Simulation summary

formula  space group  functional  elastic shear modulus [GPa]  Young's modulus E [GPa]  observed
Zr2Ti2Co2Ga5  P2/m  r2SCAN  73  181  -
Dy2Pd2Ge3  Cmcm  r2SCAN  64  162  -
Ba6Cd2In  Fmmm  r2SCAN  9  22  -
Cu2HgGeSe2S2  C2  r2SCAN  27  71  -
Rb3Mo2Cl9  P63/mmc  r2SCAN+U+rVV10  7  19  -
Ge2Se3  P21/c  r2SCAN  12  29  Ge2Se3 (amorphous): shear modulus = 8.86 GPa (glass, listed for glass transition range)
LaIr2B2C  I4/mmm  PBEsol  80  215  -
Mn2NbS6  R-3  r2SCAN+rVV10  26  63  -
V2SiC  P63/mmc  r2SCAN  132  330  -
Pd7Ge  Fm-3m  r2SCAN  40  112  -
CeNi(BO3)2  R-3  r2SCAN+U  53  143  -
PbGeS2  P21/m  r2SCAN+rVV10  20  50  -
Ag3AuIn  Pnma  r2SCAN  21  59  -
Cu5Au6  Immm  LDA  41  115  -
calcium copper titanium oxide  Im-3  r2SCAN  123  312  Young's modulus = 256 GPa (powder, instrumented indentation)
NpH3CPO5  P-1  r2SCAN+rVV10  16  41  -
Ti6Sn2P  P-62m  r2SCAN  57  149  -
Mg2TiN2  P-3m1  r2SCAN+rVV10  73  185  -
CoGaAl  Pmmm  r2SCAN  78  196  -
ZnMnTeO6  P-31c  r2SCAN+U  67  174  -
HfZr2C2  C2/c  r2SCAN  116  284  -
Na2Ti2As2O  I4/mmm  r2SCAN  41  102  -
CaMgNi4  F-43m  r2SCAN  56  144  -
Ti2Mn3Si  P63/mmc  r2SCAN  105  237  -